- Ga₂ZnMn₄Zr (I4₁/amd): DFT (r2SCAN) maximum local moment m_max 3.45 μB, magnetisation μ_0M 1.18 T, magnitude of the spin polarisation P at the Fermi energy 27 %, energy of the lowest non-ferromagnetic order relative to the ferromagnetic state 30 meV per magnetic atom
- Bi₂TbLi₃ (P3̄m1): hybrid DFT (HSE06) (remark: 4f levels left out) calculated direct gap E_g^dir 1.17 eV
- LuSCl (Pmmn): G0W0 from r²SCAN minimum over k of E_c(k) − E_v(k) in r2SCAN-based G0W0 4.66 eV, smallest vertical gap minus band gap by single-shot GW on r2SCAN orbitals 0.00 eV
- Lu₃H₃Te₂Se (P3m1): vdW-DF-cx enthalpy of formation -1.18 eV per atom
- Y7ScO12 (I212121): DFT (r2SCAN) volume 14.5 Å^3/atom
- Sc2O(OH)2Br2·H2O (P-1): r²SCAN+rVV10 enthalpy of formation -2.07 eV per atom
- Al₂MnNiO₆ (R3): r²SCAN+U maximum local moment m_max 2.61 μB, magnetisation μ_0M 0.13 T, energy of the lowest non-ferromagnetic order relative to the ferromagnetic state -46 meV per magnetic atom
- AcNaO₂ (C2/c): DFT (r2SCAN) electronic contribution to the dielectric constant from r2SCAN 3.47
- GdSi₃ (Pm3̄m): DFT (r2SCAN) calculated band-gap energy 0.00 eV
- Hg₂RbF₆ (Fm3̄m): DFT (r2SCAN) bulk modulus B 68 GPa
- MnVTa (Amm2), double counting: fixed, kelvin: 600: PBEsol+DMFT at 600 K with a fixed double counting, paramagnetic DMFT gap in the paramagnetic phase 0.0 eV, ratio of the DMFT effective mass to the band mass 1.6, γ_DMFT per f.u. 16.6 mJ/(mol K²), largest long-time local moment (z component, paramagnetic DMFT) 0.9 μB, largest instantaneous local magnetic moment along one axis from DMFT 2.22 μB
- Pb4BiO4(PO4) (P-1): HSE06+D3 volume 16.3 Å^3/atom [experimental value: volume 16.56 Å³/atom (diffraction)]
- B-tantalum pentoxide: DFT (PBE) enthalpy of formation -2.83 eV per atom [experimental value: Ta2O5 (phase not stated): formation enthalpy -2090.9 kJ/mol (298 K)]
- SrTiN2 (I-42d): r²SCANh magnetization M 0.00 μB per atom
- ZrScTlS₆ (C2/m): DFT (r2SCAN) enthalpy of formation -1.31 eV per atom
- Fe₂BaGe₂ (I4/mmm): r²SCAN+rVV10 volume 21.1 Å^3/atom
- wolframite-type scandium niobate (P2/c): DFT (PBE) magnetization M 0.00 μB per atom
- MnO(OH) (manganese oxyhydroxide) (Cm): r²SCAN+U+rVV10 enthalpy of formation -1.66 eV per atom [experimental value: MnO(OH) (monoclinic, P21/c): formation enthalpy -577 kJ/mol (298 K)]
- RbPdAuCl4 (P-1): DFT (r2SCAN) calculated direct gap E_g^dir 1.44 eV
- MoW₂O₆ (P4₂/mnm): r²SCAN+U volume 11.7 Å^3/atom
- MnFeO₄H₂ (P2₁): r²SCAN+U density ρ 4.34 g/cm^3
- Sr₂Ba₂As₂Te (P6₃/mmc): r²SCAN+rVV10 density ρ 4.48 g/cm^3, cohesion energy 3.95 eV per atom
- MgNiC₂N₂ (R3̄m): DFT (r2SCAN) calculated band-gap energy 0.00 eV
- MoTiPb₂O₇ (Ima2): a Pourbaix diagram (r²SCAN, with tabulated energies of ions and oxides) maximum fraction of atoms other than O and H dissolved or released as gas at pH 5 to 9 and 0.6 to 1 V 25 %, product-to-parent volume ratio for oxygen-bearing solids formed at the maximum decomposition driving force over pH 5 to 9 and 0.6 to 1 V 0.8, largest thermodynamic driving force for aqueous decomposition ΔG_pbx from 0.6 to 1 V at pH 5 to 9 0.15 eV per atom